DFT results

| Formula | Symmetry | System | Method | Remark | Result | expt. |
|---|---|---|---|---|---|---|
| AlV2O4 | Pmma, orthorhombic | - | r2SCAN+U | - | elastic shear modulus 95 GPa; modulus of elasticity in tension 244 GPa | - |
| Cu6ZnO8 | Fm-3m, cubic | neutral oxygen vacancy defect (VO), O-rich conditions | r2SCAN | - | E_f 2.0 eV | - |
| Pd3Cu2Au4Sn | Cmmm, orthorhombic | - | r2SCAN+rVV10 | - | mean atomic volume 16 Å³ per atom | - |
| CaFeTiSb2(PO4)6 | R3, rhombohedral | - | r2SCAN+U | the magnetic order is undecided | maximum local magnetic moment 3.45 μB; magnetic polarization J 0.10 T; energy of the lowest non-ferromagnetic order relative to the ferromagnetic state 0.0 meV per magnetic atom | - |
| PaHf2O2N3 | Cmcm, orthorhombic | - | HSE06 | - | formation energy from the elements -2.5 eV per atom | - |
| MgRhIr2AlGe | Pnma, orthorhombic | (001)-oriented surface | r2SCAN | - | r2SCAN E_ads(H2O, molecular) -0.77 eV | - |
| Li2SnV2O6 | Pnma | - | r2SCAN+U | - | compression modulus 123 GPa | - |
| Ag2MgSiSe3S | Cm, monoclinic | - | r2SCAN | - | mean atomic volume 24 Å³ per atom | - |
| Li6Ag3Ta15O44 | R-3, rhombohedral | - | r2SCAN | - | compression modulus 164 GPa | - |
| Sc2SnS4 | C2/m, monoclinic | - | r2SCAN+rVV10 | - | computed lowest direct bandgap 1.11 eV | - |
| Mg2CdO3 | P-3m1, trigonal | (10-12)-oriented surface | r2SCAN | - | IP 5.3 eV | - |
| ScHf2N2S2 | R-3m, rhombohedral | - | r2SCAN | - | mean atomic volume 15 Å³ per atom | - |
| MnAl7Nb8O31F | P1, triclinic | - | HSE06 | - | computed electronic band gap 2.5 eV | - |
| GaN | R-3, rhombohedral | - | HSE06 | - | mean atomic volume 13 Å³ per atom | GaN (P63mc): volume = 11.52 Å³/atom (diffraction) |
| InGa2AlO6 | C2/m | - | PBEsol | - | net magnetic moment μ 0.0 μB/atom | - |
| MnFe6Si | Pm-3, cubic | (312)-oriented surface | r2SCAN | - | surface energy 2.1 J m⁻² | - |
| Ga2P2HCl | Pmn21 | - | r2SCAN+rVV10 | - | compression modulus 35 GPa | - |
| In2WO6 | P212121, orthorhombic | - | HSE06 | - | computed electronic band gap 4.2 eV | - |
| GaVO4 | Cmcm, orthorhombic | - | r2SCAN | - | mean atomic volume 11 Å³ per atom | - |
| La4Mn3O12 | Cmce, orthorhombic | - | r2SCAN | - | formation energy from the elements -2.9 eV per atom | - |
| La4Ac2CuW2O13Cl5 | P-1, triclinic | - | r2SCAN+rVV10 | - | net magnetic moment μ 0.0 μB/atom | - |
| Al6CON4 | P21, monoclinic | - | G0W0@r2SCAN | - | computed Eg^QP (G₀W₀) 5.58 eV | - |
| ZnN4H8Cl2 | C2/m, monoclinic | - | HSE06 | - | computed lowest direct bandgap 6.57 eV | - |
| V16Cd8C11 | R-3m, rhombohedral | - | PBEsol | - | computed electronic band gap 0.0 eV | - |